Simulation summary

Compound  Space group  Case  Theory  Result  experiment
ScCrV₂O₆  No. 146  -  r2SCAN+U  formation energy -2.81 eV atom⁻¹  -
Pt₅InAs  No. 123  -  r2SCAN meta-GGA  magnetic moment 0.00 Bohr magnetons per atom  -
RbMnO2  I-42d  -  DFT (PBE)  cell volume per atom 17.0 Å³ per atom  -
KFeO₂  No. 46  -  r2SCAN meta-GGA  cell volume per atom 15.8 Å³ per atom  KFeO2 (Pbca): volume 15.55 Å³/atom (diffraction)
Ni₂Te₃  No. 166  -  r2SCAN+rVV10  formation energy -0.20 eV atom⁻¹  -
Na₅Ag₂F₈  No. 65  -  r2SCAN meta-GGA  cell volume per atom 13.5 Å³ per atom  -
YSiTe₃  No. 148  start: HSE06  GW (G₀W₀@HSE06)  calculated band gap Eg 2.12 eV  -
Ba₂CoO₃  No. 15  -  the learned potential PET-OMATPES, at its own relaxed structure and not DFT's  equilibrium volume predicted by a machine-learned interatomic potential 18.86 Å³ per atom; formation energy ΔEf with structures relaxed and evaluated by a machine-learned interatomic potential -2.279 eV atom⁻¹; energy relative to competing phases from a machine-learning potential at its own optimized geometries 43 meV/atom  -
Ba₄Mn₃SnO₁₂  No. 166  -  r2SCAN+U  cell volume per atom 13.3 Å³ per atom  -
B₂O₂NH  No. 5  -  HSE06 hybrid DFT  cell volume per atom 10.8 Å³ per atom  -
CrTi₂O₅  No. 2  -  r2SCAN+U  largest atomic magnetic moment 2.44 μ_B; magnetization 0.00 T; E(lowest non-FM order) − E(FM) -12 meV per magnetic atom  -
MnPF₆  No. 148  -  HSE06 hybrid DFT  HSE06 band gap reduction on ferromagnetic spin alignment 0.72 eV; FM-state bandgap (HSE06) 1.46 eV  -